Computed values

r2SCAN predicts that Ti6IrSb in Pm-3 has a calculated band gap of 0.00 eV. r2SCAN predicts that La2Si2Te in R-3m (fixed La2Ge2Te cell) has a density of states within about 0.2 eV of the Fermi level of 0.374 states/eV per atom, a Drude plasma energy (mean over directions) of 3.581 eV, a Drude plasma energy (in the basal plane) of 4.306 eV, a Drude plasma energy (along c) of 1.179 eV, a resistivity times mean free path, ρλ (mean over directions) of 23.47 10⁻¹⁶ Ω m² and a resistivity times mean free path, ρλ (in the basal plane) of 16.54 10⁻¹⁶ Ω m². vdW-DF2 predicts that ordered GaTe0.5Se0.5 in P-6m2 (uniaxially strained by -2.4% along [11-20]) (remark: without LO-TO splitting) has a highest zone-center phonon frequency of 261 cm-1. PET-OMat-S (machine-learned potential) predicts that GeS2 in I4/mcm has a volume of 19.6 Å³/atom. When GeS2 (I-42d) is measured, the volume is 22.88 Å³/atom (diffraction).